{"formula": "Ba₄Zr₅O₈N₄", "sg": "I4/mmm, No. 139", "xc": "r2SCAN+rVV10", "net magnetization [μ_B/atom]": 0.0}
{"formula": "Mg2BeTeO6", "sg": "Pnma", "xc": "DD-r2SCANH with spin-orbit coupling", "calculated energy band gap [eV]": 6.4}
{"formula": "manganese bromide MnBr₃", "sg": "R3, No. 146", "xc": "r2SCAN+rVV10", "volume [Å³ per atom]": 27}
{"formula": "lutetium hafnium tantalum oxide LuHfTaO₆", "sg": "Cm, No. 8", "xc": "DFT-HSE06", "calculated minimum direct band gap [eV]": 5.27}
{"formula": "CuReO4", "sg": "C2/c", "xc": "DFT-r2SCAN", "high-frequency dielectric constant ε_∞ (r2SCAN)": 12.22}
{"formula": "Fr2BeOs(CN)6", "sg": "Fm-3m", "xc": "r2SCAN+rVV10", "E_form [eV/atom]": -0.3}
{"formula": "KB₂O₃F", "sg": "P321, No. 150", "xc": "DFT-r2SCAN", "E_form [eV/atom]": -2.7}
{"formula": "cubic LaH₂", "xc": "DFT-r2SCAN", "shear modulus G [GPa]": 36.9, "Young's modulus E [GPa]": 93}
{"formula": "Fe2MoO6", "sg": "P42/mnm", "xc": "r2SCAN+U", "volume [Å³ per atom]": 11}
{"formula": "MgCoO2", "sg": "P21/m", "xc": "r2SCAN+U", "volume [Å³ per atom]": 10}
{"formula": "In₄SnTeSe₄", "sg": "R3m, No. 160", "xc": "DFT-HSE06", "calculated minimum direct band gap [eV]": 0.72}
{"formula": "Cs4P2O7", "sg": "R3m", "xc": "DFT-r2SCAN", "calculated energy band gap [eV]": 4.5}
{"formula": "manganese tin antimonide Mn₄SnSb₃", "sg": "P6̄m2, No. 187", "xc": "DFT-r2SCAN", "net magnetization [μ_B/atom]": 1.8}
{"formula": "copper beryllium rhenium oxide Cu₂BeRe₄O₁₆", "sg": "I4₁22, No. 98", "xc": "DFT-r2SCAN", "net magnetization [μ_B/atom]": 0.0}
{"formula": "yttrium zirconium lead selenide YZr₅Pb₂Se", "sg": "Amm2, No. 38", "xc": "DFT-r2SCAN", "shear modulus G [GPa]": 51, "Young's modulus E [GPa]": 131}
{"formula": "SrTiTeO6", "sg": "P312", "xc": "DFT-r2SCAN", "shear modulus G [GPa]": 47, "Young's modulus E [GPa]": 123}
{"formula": "Mn-Ni-Tl compound Mn₃Ni₆Tl", "sg": "I4/mmm, No. 139", "xc": "r2SCAN+rVV10", "density [g cm⁻³]": 9.23, "E_hull (compound itself excluded from the hull) [meV/atom]": 158, "cohesive energy E_c [eV/atom]": 4.27, "density of states at the Fermi energy [per eV per atom]": 0.62}
{"formula": "BiBO₃", "sg": "R3̄c, No. 167", "xc": "optB86b-vdW", "net magnetization [μ_B/atom]": 0.0}
{"formula": "HgBF₄", "sg": "P6̄m2, No. 187", "xc": "DFT-r2SCAN", "density [g cm⁻³]": 4.77, "cohesive energy E_c [eV/atom]": 4.17}
{"formula": "yttrium scandium germanide YScGe₃", "sg": "C222₁, No. 20", "xc": "DFT-r2SCAN", "volume [Å³ per atom]": 21}
{"formula": "potassium erbium antimonide K₃Er₂Sb₃", "sg": "Cmcm, No. 63", "xc": "DFT-r2SCAN", "remark": "4f moments left out", "net magnetization [μ_B/atom]": 0.0}
{"formula": "sodium rhodium boride Na₃Rh₈B₈", "sg": "C222, No. 21", "case": "no spin", "xc": "DFT-r2SCAN", "volume [Å³ per atom]": 15}
{"formula": "calcium tantalum oxide CaTa₂O₆", "sg": "Pmmn, No. 59", "xc": "DFT-r2SCAN", "E_form [eV/atom]": -3.2}
{"formula": "barium iridium hydride Ba₂IrH₅", "sg": "Cc, No. 9", "case": "gap: HSE06, wavelength: 589, thickness: 500", "xc": "r2SCAN with independent particles and HSE06's gap, where absorption reaches 1 per μm", "remark": "by direct transitions alone, 0.10 eV above the indirect gap", "absorption onset (α = 1 μm⁻¹) [eV]": 1.11}
{"formula": "lithium lanthanum sulfide LiLaS₂", "sg": "R3̄m, No. 166", "xc": "r2SCAN+rVV10", "E_form [eV/atom]": -2.1}
{"formula": "Zn(OH)₂·2H₂O", "sg": "C2, No. 5", "case": "compare: mixture", "xc": "RPBE", "RPBE equilibrium volume [Å³ per atom]": 9.55, "ΔE_f (RPBE) [eV/atom]": -0.962}
{"formula": "hafnium aluminum germanide HfAl₂Ge", "sg": "I4/mmm, No. 139", "xc": "DFT-PBE", "volume [Å³ per atom]": 17}
{"formula": "tantalum rhenium sulfide Ta₃ReS₆", "sg": "P6₃22, No. 182", "xc": "DFT-r2SCAN", "density [g cm⁻³]": 8.79, "E_hull (compound itself excluded from the hull) [meV/atom]": 223, "cohesive energy E_c [eV/atom]": 5.80, "density of states at the Fermi energy [per eV per atom]": 0.31}
{"formula": "ferroelectric orthorhombic HfO₂", "xc": "PBE0", "net magnetization [μ_B/atom]": 0.0}
{"formula": "strontium cobalt platinum oxide Sr₃CoPtO₅", "sg": "C2/c, No. 15", "xc": "r2SCAN+U", "E_form [eV/atom]": -2.3}
{"formula": "Th₂N₂Te", "sg": "I4/mmm, No. 139", "xc": "rev-vdW-DF2", "volume [Å³ per atom]": 22, "experiment": "volume = 21.81 Å³/atom (diffraction)"}
{"formula": "La-Co-Zn compound LaCo₂Zn₂", "sg": "I4/mmm, No. 139", "xc": "DFT-r2SCAN", "net magnetization [μ_B/atom]": 0.0}